Simulation summary

| Crystal | Space group | Case | measured | Theory | Atomic volume [Å³ per atom] |
|---|---|---|---|---|---|
| stannite Cu2CdSiTe4 | - | [100] axis strained uniaxially by -1% | - | GGA-PBEsol | 27.2 |
| Hf4N | Pm-3m | -2.25% uniaxial strain along [001] | - | PBEsol+SOC | 17.5 |
| TiPt4Al3 | P4/mmm, no. 123 | - | - | N12 | 14.6 |
| ordered Cd0.5Hg0.5S | C2, no. 5 | -1.2% (010) biaxial strain | - | PET-MAD-S 1.6 (machine-learned potential) | 22.5 |
| ZrVSn | P4/nmm, no. 129 | - | - | PET-OMAD-S (machine-learned potential) | 19.0 |
| GaAl5SbAs5 | P3m1, no. 156 | -1.5% (0001) biaxial strain | - | r²SCAN | 23.3 |
| hcp titanium | - | [11-20] axis strained uniaxially by -1% | unstrained Ti (P63/mmc): volume 17.64 Å³/atom (diffraction) | GFN1-xTB (tight binding) | 18.2 |
| CaRuCoAs2 | I-4m2, no. 119 | - | - | r2SCAN+SOC | 17.7 |
| Rh2NiIn4 | I4/mmm, no. 139 | - | - | HSE | 18.0 |
| TaAlC2 | P4/mmm | - | - | DFT-LDA | 10.2 |
| InAl4SbAs4 | R3m | -0.5% biaxial strain in the (11-20) plane | - | PET-OMAD-S (machine-learned potential) | 24.9 |
| Cu3Au-type VPt3 | - | [001] axis strained uniaxially by +3% | unstrained VPt3 (Pm-3m): volume 14.49 Å³/atom (diffraction) | CHGNet 0.3.0 (machine-learned potential) | 15.1 |
| CaLa2SiN | P4/mmm | - | - | TM | 23.7 |
| Au3Sn4 | C2/m | - | - | WC | 23.8 |
| CuAgCdSnS4 | I-4, no. 82 | - | - | HSE | 23.1 |
| CuNbO3 | C2/m | +1% biaxial strain in the (001) plane | unstrained CuNbO3 (C2/m): volume 13.54 Å³/atom (diffraction) | MACE-MPA-0+D3(BJ) (machine-learned potential) | 14.0 |
| Ga3AlBP5 | R3m, no. 160 | [11-20] axis strained uniaxially by -1.5% | - | r2SCANh | 18.4 |
| SnSi3 | Cmcm | - | - | MS2 | 23.3 |
| Ti4C2AsSe | P-6m2, no. 187 | - | - | GGA-PBEsol | 13.0 |
| ordered Cd0.2Mg0.8Se0.8Te0.2 | Imm2, no. 44 | - | - | HSE | 28.1 |
| SrSnTe2 | Cm | - | - | r²SCAN | 36.2 |
| Ba2CoAuN | P4/mmm | at 1.5 GPa | - | GGA-PBEsol | 22.0 |
| ordered In0.2Al0.8P | I-4, no. 82 | - | - | DFT-LDA | 21.0 |
| MgYAu2Zn2 | P-3m1 | - | - | GGA-PBEsol | 18.4 |